With HISS+SOC, we obtain for LaY2Sn [P4mm] a N(E) within ~0.2 eV of EF of 0.579 states/eV per atom and a mean carrier speed at the Fermi energy of 3.853 10⁵ m/s. With HSE06 hybrid DFT, we obtain for YPtP [P-6m2] a N(E) within ~0.2 eV of EF of 0.316 states/eV per atom and a mean carrier speed at the Fermi energy of 6.180 10⁵ m/s. Calculations on Li5AlO4 [P2/m] with r2SCAN meta-GGA (remark: doubtful) yield a harmonic mean of the directional hole effective masses of 1.954 m0. With r2SCAN+rVV10, we obtain for ordered In0.5Ga0.5As [Cm] (-0.75% biaxial strain parallel to (001)) an elastic strain energy of 1.035 meV/atom and a mean biaxial stress (tension positive) of -0.886 GPa. With GGA-PBEsol, we obtain for Ca3SnF2 [Cmcm] (+0.8% biaxial strain parallel to (001)) a lowest optical phonon frequency at Γ (imaginary shown as negative) of 50.21 cm-1. Calculations on t-LaVO4 with r2SCAN+D3(BJ) yield a static relative permittivity of 11.7. Calculations on CuYTe2 [I-42d] with r2SCAN meta-GGA yield a calculated density of 5.103 g/cm^3, a nearest-neighbor distance averaged over all atoms of 2.710 angstrom, a lattice parameter a of 6.431 angstrom, a cell length c of 12.83 angstrom and an average Y-site bond length (4 nearest neighbors) of 2.955 angstrom. With TM, we obtain for VZr2CN2 [Imm2] a calculated energy gap of 0.00 eV. With r2SCAN meta-GGA, we obtain for Ca2ZnO3 [P-3m1] a lowest optical phonon frequency at Γ (imaginary shown as negative) of 84.87 cm-1, an average high-frequency dielectric constant of 3.926 and a long-wavelength index of refraction (isotropic average) of 1.981. With HSE06 hybrid DFT, we obtain for SrGa2Si2 [P-3m1] an E_f of -0.24 eV/atom. With r2SCAN meta-GGA, we obtain for Au3Li [P4/mmm] a volume of 16.4 Å^3/atom. As measured, Au3Li (Pm-3m) has a volume of 15.68 Å³/atom (diffraction). Calculations on Sc3S2 [R-3m] (strained +4.5% in shear between [11-20] and [0001]) with PET-OMat-S (machine-learned potential) (remark: without LO-TO splitting) yield a highest Γ-point phonon frequency of 341 cm-1. Calculations on Ru2IrZn6Pd3 [Cmmm] with GGA-PBEsol yield an E_f of -0.26 eV/atom. With DFT-LDA, we obtain for PdAu3Zn4 [P4/mmm] a N(E) within ~0.2 eV of EF of 0.270 states/eV per atom. Calculations on Pb4O2F2IBr [Cmm2] with r2SCAN meta-GGA yield a volume of 23.2 Å^3/atom. With AM05, we obtain for GaAlBP3 [P3m1] (+0.75% biaxial strain in the (0001) plane) a calculated energy gap of 0.93 eV. With PBEsol+D3(BJ), we obtain for K3La3S3Te2Se [Cm] an E_f of -1.77 eV/atom. Calculations on rutile SnO2 [P42/mnm] with SevenNet-l3i5 (machine-learned potential) yield a structural energy difference relative to the Cc form of -355.4 meV/atom. Calculations on KHS [P21/m] (-2.4% biaxial strain parallel to (001)) with r2SCAN meta-GGA yield an elastic strain energy of 3.828 meV/atom and a mean biaxial stress (tension positive) of -1.177 GPa. Calculations on V2TiReS8 [Pmm2] with HSE06+D3(BJ) yield a total magnetic moment per atom of 0.09 Bohr magnetons per atom. With DFT-LDA, we obtain for TiRh4 [I4/m] (remark: doubtful: it includes the strain energy of another functional's geometry) an E_f of -0.44 eV/atom. Calculations on SnGeSi6 [Pm] (+2.25% shear strain between [100] and [001]) with vdW-DF2 (remark: without LO-TO splitting) yield a highest Γ-point phonon frequency of 456 cm-1. Calculations on TlLiCa3O4 [Cm] with GGA-PBEsol yield a bulk elastic modulus of 58 GPa. With rVV10, we obtain for LuAg2 [I4/mmm] a calculated energy gap of 0.00 eV.